Calculated properties

LaSAt (C2/m) was studied in r²SCAN+D3(BJ), where its cell volume per atom equals 36.5 Å³ per atom. MnP-type PtGe (Pnma) was studied in HSE06, where its cell volume per atom equals 16.3 Å³ per atom. As measured, it has a volume of 16.08 Å³/atom (diffraction). Al2Ga2N3P (Cmm2) was studied in mBEEF, where its cell volume per atom equals 12.9 Å³ per atom. Pb2Hg2SeTe3 (R-3m) was studied in r²SCAN+rVV10, where its cell volume per atom equals 29.5 Å³ per atom. Within r²SCAN+D3(BJ)-ATM, ZrTi3C4 (I4/mmm) is found to have a cell volume per atom of 10.9 Å³ per atom. Within r²SCAN, Al2La2Se (C2/m) is found to have a cell volume per atom of 27.0 Å³ per atom. Within SevenNet-l3i5 (machine-learned potential), B2Ni2Ti (I4/mmm) is found to have a cell volume per atom of 9.5 Å³ per atom. Within PBEsol, Ta3ZrTi2N6 (P4/mmm) is found to have a cell volume per atom of 10.3 Å³ per atom. Within PET-OMat-S+D3(BJ) (machine-learned potential), Na2ThP2 (P-3m1) (+4.5% uniaxial strain along [0001]) is found to have a cell volume per atom of 24.3 Å³ per atom. Ga2AlN3 (I-4m2) (-2.25% biaxial strain in the (110) plane) was studied in PBEsol, where its cell volume per atom equals 10.8 Å³ per atom. Within HSE06, BaZnO2 (barium zinc oxide) (P3121) is found to have a cell volume per atom of 16.8 Å³ per atom. Experiment gives BaZnO2 (P3121) a volume of 17.00 Å³/atom (diffraction). ZrRuTe (F-43m) was studied in PBEsol, where its cell volume per atom equals 20.3 Å³ per atom.